Calculated properties

Calculations on K4ZnP2 (C222_1) (+4.5% (001) biaxial strain) with PET-OMAD-S+D3(BJ) (machine-learned potential) yield a mean atomic volume of 30.3 Å³ per atom. In experiments on unstrained K4ZnP2 (R-3m), the volume is 34.53 Å³/atom (diffraction).
With MACE-MPA-0+D3(BJ) (machine-learned potential), we obtain for CHf2O6 (C2) a mean atomic volume of 13.1 Å³ per atom.
With DFT-r2SCAN, we obtain for B1 LaS a mean atomic volume of 25.5 Å³ per atom. Experimentally, it has a volume of 24.24 Å³/atom (diffraction).
Calculations on Zr2TiMoN4 (I-4m2) (-2% (001) biaxial strain) with DFT-r2SCAN yield a mean atomic volume of 10.6 Å³ per atom.
Calculations on MoNi3Ge2Si2 (Pm) with DFT-PBEsol yield a mean atomic volume of 13.3 Å³ per atom.
Calculations on MnFe2Co2 (Fmmm) (+1.5% (001) biaxial strain) with MACE-MPA-0 (machine-learned potential) (remark: doubtful: it relaxed to a cell whose proportions differ from the given one's by over 8%) yield a mean atomic volume of 11.6 Å³ per atom.
Calculations on TaWTi2N4 (P3m1) (under uniaxial strain of +1.6% in the [0001] direction) with CHGNet 0.3.0 (machine-learned potential) yield a mean atomic volume of 10.3 Å³ per atom.
Calculations on VFeCoGe (F-43m) (under uniaxial strain of -2.25% in the [111] direction) with DFT-PBE yield a mean atomic volume of 11.8 Å³ per atom.
With PBE+U, we obtain for EuMn2CoGa2 (P6/mmm) a mean atomic volume of 17.1 Å³ per atom.
Calculations on Ga5AlP6 (C222) (-2.4% (001) biaxial strain) with DFT-PBEsol yield a mean atomic volume of 19.6 Å³ per atom.
With DFT (LDA), we obtain for MgZnO2 (R3m) a mean atomic volume of 11.4 Å³ per atom.
With DFT-PBE, we obtain for beta-Si3N4 (P6_3/m) (pressure: 4 GPa) a mean atomic volume of 10.4 Å³ per atom. When Si3N4 (P63/m) at ambient pressure is measured, the volume is 10.40 Å³/atom (295 K, diffraction).